| Compound | Symmetry | Case | observed | Theory | Remark | Result |
|---|---|---|---|---|---|---|
| InPdLi2 | F-43m, cubic | - | - | GGA-PBEsol | - | N(E) within ~0.2 eV of EF 0.371 states/eV per atom; mean Fermi velocity ⟨vF⟩ 8.840 10⁵ m/s; VRH shear modulus G 22.45 GPa; E_VRH 60.70 GPa; C11 78.71 GPa; C12 62.91 GPa |
| In2GaTe2Se | P-3m1 | +3% biaxial strain in the (11-20) plane | - | LDA | doubtful | N(E) within ~0.2 eV of EF 0.414 states/eV per atom |
| ZnLa2Ca | P4/mmm, tetragonal | - | - | GGA-PBEsol | - | N(E) within ~0.2 eV of EF 1.132 states/eV per atom; mean Fermi velocity ⟨vF⟩ 2.453 10⁵ m/s; VRH shear modulus G 16.33 GPa; E_VRH 40.88 GPa; C11 52.22 GPa; C12 27.45 GPa |
| MoZn3 | Pmm2 | on the lattice of MoPd3 | - | r²SCAN | - | N(E) within ~0.2 eV of EF 0.350 states/eV per atom; mean Fermi velocity ⟨vF⟩ 4.336 10⁵ m/s; polarization-averaged intraband plasma energy 3.750 eV; orientation-averaged ρλ product 17.93 10⁻¹⁶ Ω m² |
| SrO4 | C2/c | - | - | GGA-PBEsol | - | N(E) within ~0.2 eV of EF 1.055 states/eV per atom |
| YGe3 | Cmcm, orthorhombic | +2% [010] uniaxial strain | - | HSE03 | - | N(E) within ~0.2 eV of EF 0.261 states/eV per atom; strain energy Es 3.064 meV/atom; applied uniaxial stress (σ > 0 for tension) 2.434 GPa |
| Hf2MoAl3 | R-3m | - | - | optB88-vdW | - | N(E) within ~0.2 eV of EF 0.676 states/eV per atom |
| V2Se | P4/nmm, tetragonal | - | - | LDA | - | N(E) within ~0.2 eV of EF 0.834 states/eV per atom |
| LiAg5 | Pmmm, orthorhombic | in the unit cell of Ag5Cu | - | GGA-PBEsol | - | N(E) within ~0.2 eV of EF 0.258 states/eV per atom |
| PbSn2Si | P-6m2, hexagonal | -3% [0001] uniaxial strain, lateral dimensions fixed | - | GGA-PBEsol | doubtful | N(E) within ~0.2 eV of EF 0.204 states/eV per atom |
| Ag2Lu | I4/mmm, tetragonal | - | - | LDA (VWN) | - | N(E) within ~0.2 eV of EF 0.354 states/eV per atom; mean Fermi velocity ⟨vF⟩ 6.589 10⁵ m/s |
| TiAu5 | Cmmm | at 20 GPa | - | GGA-PBEsol | - | N(E) within ~0.2 eV of EF 0.711 states/eV per atom; spin polarisation in the vicinity of the Fermi level 23.07 %; maximum atom-resolved spin moment 0.406 μ_B |
| Ta2NbTiN4 | Pmm2 | - | - | r²SCAN+SOC | - | N(E) within ~0.2 eV of EF 0.454 states/eV per atom |
| Ni2RuW | I-4m2, tetragonal | - | - | WC | - | N(E) within ~0.2 eV of EF 0.888 states/eV per atom; mean Fermi velocity ⟨vF⟩ 2.797 10⁵ m/s |
| GaInCd2Ag4 | Cmmm, orthorhombic | - | - | rev-vdW-DF2 | - | N(E) within ~0.2 eV of EF 0.272 states/eV per atom |
| In4AuNi3 | Im-3m, cubic | - | - | HSE12 | - | N(E) within ~0.2 eV of EF 0.207 states/eV per atom |
| CuRuLaB2 | I-4m2, tetragonal | - | - | HSE | - | N(E) within ~0.2 eV of EF 0.324 states/eV per atom; VRH shear modulus G 78.61 GPa; E_VRH 196.9 GPa; C11 271.6 GPa; C12 105.2 GPa; C13 74.32 GPa |
| rhombohedral Ni3C | - | under biaxial strain of +2% in the (10-10) plane, other dimensions fixed | - | HSEsol | - | N(E) within ~0.2 eV of EF 0.373 states/eV per atom; strain energy Es 10.77 meV/atom; mean in-plane stress σ∥ (positive = tensile) 8.913 GPa |
| Al3AgSc4 | I4/mmm, tetragonal | - | - | r²SCAN | - | N(E) within ~0.2 eV of EF 0.607 states/eV per atom |
| 1T-TiTe2 | P-3m1 | +0.5% uniaxial strain along [1-100] | - | SCAN+rVV10 | - | N(E) within ~0.2 eV of EF 0.433 states/eV per atom; mean Fermi velocity ⟨vF⟩ 4.058 10⁵ m/s; strain energy Es 0.039 meV/atom; applied uniaxial stress (σ > 0 for tension) 0.244 GPa |
| Ni3FeS4 | P-43m, cubic | - | - | optB88-vdW | - | N(E) within ~0.2 eV of EF 0.612 states/eV per atom; spin polarisation in the vicinity of the Fermi level 47.59 %; maximum atom-resolved spin moment 0.813 μ_B |
| PdMoZr2 | P4/mmm, tetragonal | - | - | LDA | - | N(E) within ~0.2 eV of EF 0.630 states/eV per atom; mean Fermi velocity ⟨vF⟩ 3.737 10⁵ m/s |
| Ga2FeSi | P63/mmc, hexagonal | - | - | vdW-DF3-opt1 | - | N(E) within ~0.2 eV of EF 0.421 states/eV per atom |
| Mo4TaNb | Cmm2, orthorhombic | - | - | optB88-vdW | - | N(E) within ~0.2 eV of EF 0.565 states/eV per atom |
| Sn2PtCdO6 | Cmmm, orthorhombic | -1.5% [001] uniaxial strain | - | rVV10 | - | N(E) within ~0.2 eV of EF 0.076 states/eV per atom |
| ZnBaGe3 | I4mm, tetragonal | - | - | HSE | - | N(E) within ~0.2 eV of EF 0.259 states/eV per atom |
| AlMn2Fe2 | R-3m, rhombohedral | - | - | LDA | - | N(E) within ~0.2 eV of EF 1.649 states/eV per atom; spin polarisation in the vicinity of the Fermi level 17.88 %; maximum atom-resolved spin moment 2.271 μ_B |
| A15 AuTa3 | - | +0.5% [001] uniaxial strain | - | HSE | - | N(E) within ~0.2 eV of EF 1.087 states/eV per atom; strain energy Es 0.478 meV/atom; applied uniaxial stress (σ > 0 for tension) 1.824 GPa |
| LaRuCoAs2 | I-4m2 | on the lattice of SrRuCoAs2 | - | r²SCAN | - | N(E) within ~0.2 eV of EF 0.479 states/eV per atom; polarization-averaged intraband plasma energy 3.567 eV; free-carrier plasma energy in the ab plane 3.311 eV; free-carrier plasma energy in the c direction 4.029 eV; orientation-averaged ρλ product 18.30 10⁻¹⁶ Ω m²; ρλ perpendicular to the c-axis 22.49 10⁻¹⁶ Ω m² |
| cubic perovskite SrFeO3 | Pm-3m | +3% biaxial strain in the (110) plane | SrFeO3 (Pm-3m): ordered moment 2.96 μB (for Fe, at 2 K, by neutron diffraction, on a single crystal) | SOGGA | - | N(E) within ~0.2 eV of EF 0.228 states/eV per atom; spin polarisation in the vicinity of the Fermi level -27.19 %; maximum atom-resolved spin moment 2.818 μ_B; strain energy Es 19.96 meV/atom; mean in-plane stress σ∥ (positive = tensile) 9.595 GPa |
| Al2InRe | I4/mmm, tetragonal | in the unit cell of MnInAl2 | - | GGA-PBEsol | - | N(E) within ~0.2 eV of EF 0.629 states/eV per atom; mean Fermi velocity ⟨vF⟩ 3.376 10⁵ m/s |
| L10 IrTa | - | +0.5% [100] uniaxial strain | - | HSE | - | N(E) within ~0.2 eV of EF 0.609 states/eV per atom; mean Fermi velocity ⟨vF⟩ 7.430 10⁵ m/s; strain energy Es 0.139 meV/atom; applied uniaxial stress (σ > 0 for tension) 1.452 GPa |